DFT results

Compound	Space group	System	Theory	Remark	Result	expt.
KLuO2	R3m	-	PET-OMat-S (machine-learned potential)	-	K_0 83 GPa	-
fluorite CaF2	-	relaxed from the fluorite structure	PBEsol+D3	-	average volume per atom 13 Å³ per atom	volume 13.59 Å³/atom (298 K, diffraction)
Al2Co3In	P4/mmm	-	MACE-MPA-0 (machine-learned potential)	-	average volume per atom 13 Å³ per atom	-
Ge2WZr	P-6m2	-	PET-OMAD-S (machine-learned potential)	doubtful: it relaxed to a cell whose proportions differ from the given one's by over 8%	elastic modulus C44 125.3 GPa; Poisson's ratio (Voigt–Reuss–Hill average) 0.351; isotropic aggregate V_P 4.424 km/s; aggregate shear-wave velocity V_S 2.121 km/s; Debye temperature from elastic constants 273.8 K	-
Ge5Sn	P3m1	-	r2SCAN meta-GGA	-	theoretical E_g 0.0 eV	-
AgF6GeTl	P312	-	r2SCAN+SOC	-	average volume per atom 18 Å³ per atom	-
Mg2O3Sr	Immm	-	r2SCAN+D4	-	average volume per atom 12 Å³ per atom	-
C5Si7	P31m	-	TASK	-	conduction-band effective mass 0.33 m0	-
33R-CSi	-	biaxial ε_∥ = +3%, (0001) plane	MEAM (force field)	-	strain energy E_s 32.88 meV per atom; average in-plane stress (σ_xx + σ_yy)/2 (tensile > 0) 16.12 GPa	-
thortveitite-type Ge2In2O7	-	-	r2SCAN meta-GGA	-	theoretical E_g 2.7 eV	band gap 4.43 eV
CoSiTi	P-62m	+2.4% [11-20] uniaxial strain	HSE06 hybrid DFT	-	theoretical E_g 0.0 eV	-
AlB2GaSb4	Pmm2	-	DFT (PBEsol)	-	isotropic aggregate V_P 4.857 km/s; aggregate shear-wave velocity V_S 2.807 km/s; Debye temperature from elastic constants 326.3 K	-
ClCsO2	C2/c	-	DFT (PBEsol)	doubtful	conduction-band effective mass 2.43 m0	-
zinc blende GeSi	F-43m	biaxial ε_∥ = +0.5%, (111) plane	WC	-	theoretical E_g^dir 1.417 eV	-
FeIr3	P4/mmm	+2.25% biaxial strain in the (001) plane	BEEF-vdW	-	net spin moment 0.0 μ_B/atom	-
MoPd4	R-3m	+1.5% biaxial strain parallel to (0001), zero out-of-plane strain	HSE06 hybrid DFT	-	DOS near E_F (about ±0.2 eV) 0.835 states/eV per atom; strain energy E_s 9.805 meV per atom; average in-plane stress (σ_xx + σ_yy)/2 (tensile > 0) 6.559 GPa	-